Q: What does GGA-PBEsol give for ZnSiO3 (R3c)?
A: The C33 is 380.6 GPa, the C44 is 127.4 GPa, the maximum phonon frequency at Γ (simulation cell) is 812.6 cm⁻¹, the optical transition energy (median) is 11.35 eV, the VRH Poisson's ratio is 0.255 and the longitudinal sound speed in the polycrystalline material is 8.918 km s⁻¹.

Task: estimate the BEEF-vdW result for 1T-TaSe2 (P-3m1).
Answer: C33 9.88 GPa, C44 3.91 GPa and VRH Poisson's ratio 0.170

Q: What does HSE give for ZnAuPd2 (P4/mmm)?
A: The C33 is 163.9 GPa, the C44 is 86.57 GPa, the VRH Poisson's ratio is 0.384, the longitudinal sound speed in the polycrystalline material is 3.942 km s⁻¹, the speed of sound (shear waves, polycrystal) is 1.710 km s⁻¹ and the Debye temperature (elastic) is 231.1 K.

Q: What does r²SCAN give for Pt2Ag (P-3m1)?
A: The C33 is 284.5 GPa, the C44 is 33.40 GPa, the VRH Poisson's ratio is 0.369, the longitudinal sound speed in the polycrystalline material is 4.047 km s⁻¹, the speed of sound (shear waves, polycrystal) is 1.841 km s⁻¹ and the Debye temperature (elastic) is 246.5 K.

Q: What does HSE give for AlWTa2 (P4/mmm)?
A: The C33 is 358.7 GPa, the C44 is 118.1 GPa, the VRH Poisson's ratio is 0.297, the longitudinal sound speed in the polycrystalline material is 4.929 km s⁻¹, the speed of sound (shear waves, polycrystal) is 2.650 km s⁻¹ and the Debye temperature (elastic) is 344.3 K.

Q: What does r²SCAN give for hcp Al?
A: The C33 is 142.3 GPa, the C44 is 20.19 GPa, the VRH Poisson's ratio is 0.348, the longitudinal sound speed in the polycrystalline material is 6.795 km s⁻¹, the speed of sound (shear waves, polycrystal) is 3.283 km s⁻¹ and the Debye temperature (elastic) is 435.9 K.
Measurements on Al (Fm-3m) find a Poisson's ratio of 0.33 (cast) and a transverse speed of sound of 3.08 km/s (polycrystal, 293 K). Measurements on Al (phase not stated) find a longitudinal speed of sound of 6.42 km/s (298 K, orientation average) and a Debye temperature of 428 K (limit as T approaches 0 K).

Task: estimate the DFT-LDA result for AlCsAsH (P3m1).
Answer: C33 48.75 GPa, C44 26.68 GPa, maximum phonon frequency at Γ (simulation cell) 1769 cm⁻¹, VRH Poisson's ratio 0.252, longitudinal sound speed in the polycrystalline material 4.081 km s⁻¹ and speed of sound (shear waves, polycrystal) 2.350 km s⁻¹

Task: estimate the HSE result for ZnAuPtPd (P4/mmm) (superlattice with a 1 + 1 repeat).
Answer: C33 202.6 GPa, C44 78.15 GPa, VRH Poisson's ratio 0.372, longitudinal sound speed in the polycrystalline material 3.919 km s⁻¹, speed of sound (shear waves, polycrystal) 1.768 km s⁻¹ and Debye temperature (elastic) 238.7 K

Task: estimate the rVV10 result for WZrSe4 (R3m) (superlattice with a 1 + 1 repeat).
Answer: C33 49.84 GPa, C44 10.11 GPa and VRH Poisson's ratio 0.290

Q: What does optB88-vdW give for ZrHfB4 (P6/mmm) (superlattice with a 1 + 1 repeat)?
A: The C33 is 436.8 GPa, the C44 is 249.1 GPa, the VRH Poisson's ratio is 0.141, the longitudinal sound speed in the polycrystalline material is 8.045 km s⁻¹, the speed of sound (shear waves, polycrystal) is 5.201 km s⁻¹ and the Debye temperature (elastic) is 785.0 K.

Q: What does GGA-PBEsol give for LaWN2 (P4/mmm)?
A: The C33 is 205.9 GPa, the C44 is 95.13 GPa, the VRH Poisson's ratio is 0.239, the longitudinal sound speed in the polycrystalline material is 6.017 km s⁻¹, the speed of sound (shear waves, polycrystal) is 3.524 km s⁻¹ and the Debye temperature (elastic) is 482.6 K.

Task: estimate the r²SCAN result for CdFrAs (P-6m2).
Answer: C33 39.23 GPa, C44 10.62 GPa, VRH Poisson's ratio 0.253, longitudinal sound speed in the polycrystalline material 2.797 km s⁻¹, speed of sound (shear waves, polycrystal) 1.607 km s⁻¹ and Debye temperature (elastic) 160.5 K

Task: estimate the r²SCAN result for Mo2C (P-3m1).
Answer: C33 491.3 GPa, C44 135.1 GPa, VRH Poisson's ratio 0.273, longitudinal sound speed in the polycrystalline material 7.323 km s⁻¹, speed of sound (shear waves, polycrystal) 4.092 km s⁻¹ and Debye temperature (elastic) 584.6 K
In experiments on Mo2C (Pbcn), the Poisson's ratio is 0.264 (ultrasonic pulse-echo), the longitudinal speed of sound is 6.906 km/s (polycrystal, ultrasonic pulse-echo) and the transverse speed of sound is 3.905 km/s (polycrystal, ultrasonic pulse-echo). In experiments on MoC0.5 (alloy, β), the Debye temperature is 492 K (calorimetric, computed per mole of metal atoms, not per mole of all atoms, low-temperature specific heat).

Task: estimate the HSE result for GaZnTi (P6_3/mmc).
Answer: C33 222.7 GPa, C44 90.30 GPa, VRH Poisson's ratio 0.217, longitudinal sound speed in the polycrystalline material 5.926 km s⁻¹, speed of sound (shear waves, polycrystal) 3.564 km s⁻¹ and Debye temperature (elastic) 473.9 K

Task: estimate the GGA-PBEsol result for MgCd3Se2S2 (R3m) (superlattice with a 2 + 2 repeat).
Answer: C33 86.18 GPa, C44 13.85 GPa, maximum phonon frequency at Γ (simulation cell) 356.7 cm⁻¹, VRH Poisson's ratio 0.367, longitudinal sound speed in the polycrystalline material 4.059 km s⁻¹ and speed of sound (shear waves, polycrystal) 1.861 km s⁻¹

Q: What does r²SCAN give for MgAs2 (I4_122)?
A: The C33 is 90.26 GPa, the C44 is 27.17 GPa and the VRH Poisson's ratio is 0.294.

Q: What does GGA-PBEsol give for CaGeN (P4/nmm)?
A: The C33 is 282.7 GPa, the C44 is 52.99 GPa, the VRH Poisson's ratio is 0.242, the longitudinal sound speed in the polycrystalline material is 6.023 km s⁻¹, the speed of sound (shear waves, polycrystal) is 3.512 km s⁻¹ and the Debye temperature (elastic) is 464.6 K.

Q: What does r²SCAN give for rutile WO2 (P4_2/mnm)?
A: The C33 is 538.7 GPa, the C44 is 157.6 GPa and the VRH Poisson's ratio is 0.284.

Q: What does r²SCAN give for Zr2Si (P4/nmm)?
A: The C33 is 284.4 GPa, the C44 is 76.22 GPa, the VRH Poisson's ratio is 0.275, the longitudinal sound speed in the polycrystalline material is 5.930 km s⁻¹, the speed of sound (shear waves, polycrystal) is 3.304 km s⁻¹ and the Debye temperature (elastic) is 406.1 K.

Q: What does GGA-PBEsol give for Sc2MgO (R-3m)?
A: The C33 is 150.4 GPa, the C44 is 30.08 GPa, the VRH Poisson's ratio is 0.278, the longitudinal sound speed in the polycrystalline material is 6.530 km s⁻¹, the speed of sound (shear waves, polycrystal) is 3.622 km s⁻¹ and the Debye temperature (elastic) is 468.5 K.

Task: estimate the HSE result for hcp Au.
Answer: C33 207.4 GPa, C44 23.42 GPa, VRH Poisson's ratio 0.407, longitudinal sound speed in the polycrystalline material 3.160 km s⁻¹, speed of sound (shear waves, polycrystal) 1.250 km s⁻¹ and Debye temperature (elastic) 162.2 K
Experiment gives Au (Fm-3m) a Poisson's ratio of 0.42 (hard drawn) and a transverse speed of sound of 1.2 km/s (approximate). Experiment gives Au (fcc, Fm-3m) a Debye temperature of 170 K. Experiment gives Au (phase not stated) a longitudinal speed of sound of 3.24 km/s (hard drawn, isotropic).

Q: What does GGA-PBEsol give for BiIn2CoLa (P4/mmm)?
A: The C33 is 115.7 GPa, the C44 is 22.24 GPa, the VRH Poisson's ratio is 0.333, the longitudinal sound speed in the polycrystalline material is 3.517 km s⁻¹, the speed of sound (shear waves, polycrystal) is 1.761 km s⁻¹ and the Debye temperature (elastic) is 201.7 K.

Q: What does GGA-PBEsol give for SrGeN (P4/nmm)?
A: The C33 is 246.3 GPa, the C44 is 21.36 GPa, the maximum phonon frequency at Γ (simulation cell) is 717.4 cm⁻¹, the VRH Poisson's ratio is 0.292, the longitudinal sound speed in the polycrystalline material is 4.721 km s⁻¹ and the speed of sound (shear waves, polycrystal) is 2.558 km s⁻¹.

Task: estimate the GGA-PBEsol result for BiYO3 (P-3m1) (superlattice with a 2 + 2 repeat).
Answer: C33 166.1 GPa, C44 61.74 GPa, VRH Poisson's ratio 0.369, longitudinal sound speed in the polycrystalline material 4.887 km s⁻¹, speed of sound (shear waves, polycrystal) 2.227 km s⁻¹ and Debye temperature (elastic) 308.3 K